DFT results

[DFT (PBEsol)] rhombohedral LaYBi2 [R-3m], +1% biaxial strain in the (10-10) plane: mean atomic volume = 33.1 Å^3/atom
[DFT (PBEsol)] monoclinic ordered ZnS0.5Se0.5 [Cm]: mean atomic volume = 20.8 Å^3/atom
[DFT (PBEsol)] monoclinic PdAs2 [C2/c]: mean atomic volume = 19.3 Å^3/atom; vs experiment: PdAs2 (Pa-3): volume 17.87 Å³/atom (diffraction)
[DFT (PBEsol)] rhombohedral CsBrF6 [R-3m], +2.25% biaxial strain in the (11-20) plane: mean atomic volume = 19.9 Å^3/atom; vs experiment: unstrained CsBrF6 (R-3): volume 17.48 Å³/atom (diffraction)
[DFT (PBEsol)] PdInSb [Fmmm]: mean atomic volume = 20.6 Å^3/atom
[DFT (PBEsol)] tetragonal WRu2Co [P4/mmm]: mean atomic volume = 13.1 Å^3/atom
[r2SCAN meta-GGA] SrSn2S3 [I4/mmm]: mean atomic volume = 25.7 Å^3/atom
[HISS] rhombohedral CuRhS2 [R-3m]: mean atomic volume = 18.1 Å^3/atom